KLa2NbO6 (space group C2/m), +1% biaxial strain in the (001) plane by BLYP → calculated energy gap 3.9 eV
Li2O (space group P4_2/mnm), (110) plane strained biaxially by -2.4% by TASK → calculated energy gap 5.5 eV; vs experiment: unstrained Li2O (Fm-3m): optical gap = 6.6 eV (optical absorption)
Ta3In (space group P4/mmm), +0.8% uniaxial strain along [001] by HSE06 → calculated energy gap 0.0 eV
Nb2Se (space group P4/nmm) by LDA → calculated energy gap 0.0 eV
AgGaTe2 (space group P-4m2) by B1WC → calculated energy gap 0.5 eV; vs experiment: AgGaTe2 (I-42d): band gap = 1.32 eV
Nb5Cr (space group Cmmm), P = 10 GPa by r2SCAN → calculated energy gap 0.0 eV
ordered InAs0.4P0.6 (space group R3m) by SCAN+rVV10 → calculated energy gap 0.4 eV; vs experiment: InAs0.4P0.6 (alloy, F-43m): band gap = 0.93 eV (film, 4 K, photoluminescence)
CaS (space group P6_3/mmc), uniaxial strain ε = +1% along [11-20] by rSCAN → calculated energy gap 3.0 eV; vs experiment: unstrained CaS (Fm-3m): band gap = 4.5 eV
Bi3InS6 (space group R3m), +4.5% equibiaxial strain in (0001), other strain components zero by LDA → calculated energy gap 0.3 eV
tetradymite (Bi2Te2S) (space group R-3m), +2.4% shear strain between [11-20] and [0001] by r2SCAN+rVV10 → calculated energy gap 0.6 eV; vs experiment: unstrained Bi2Te2S (R-3m): band gap = 0.22 eV (polycrystal, from the Seebeck coefficient against temperature)
La4Cd3Ga (space group R-3m), on the lattice of La4Zn3Ga by HSE06 → calculated energy gap 0.0 eV
Sr2Bi2O2Se3 (space group C2/m) by DD-r2SCANH → calculated energy gap 2.0 eV
ordered Zn0.25Hg0.75Se (space group P-43m) by BEEF-vdW → calculated energy gap 0.0 eV
AuAsO2 (space group P2_1/m), (001) plane strained biaxially by -1.6% by DD-RSH-CAM → calculated energy gap 2.8 eV
BaBiO2I (space group I4mm), sheared by +2.25% between the [100] and [001] axes by M08-HX → calculated energy gap 5.5 eV
Ca4LaB3O10 (space group Cm), P = 5 GPa by HSE06 → calculated energy gap 6.3 eV
Hf2CuAg (space group Cmm2) by HSE06 → calculated energy gap 0.0 eV
Na3H2F (space group Immm), P = 1.5 GPa by HSEsol+SOC → calculated energy gap 4.9 eV
RuGaGe (space group F-43m) by HISS → calculated energy gap 0.0 eV
HfPd2 (space group Fddd) by HSE06 → calculated energy gap 0.0 eV
Sr2Sc2O5 (space group C2/m) by HSE06 → calculated energy gap 5.2 eV
Ag2CdGeTe2Se2 (space group C2) by HSE06 → calculated energy gap 0.7 eV
CsSiS3 (space group P-1), uniaxial strain ε = -0.75% along [100] by HSE06 → calculated energy gap 3.3 eV
LiC2S2 (space group C2/m) by HSE06 → calculated energy gap 1.7 eV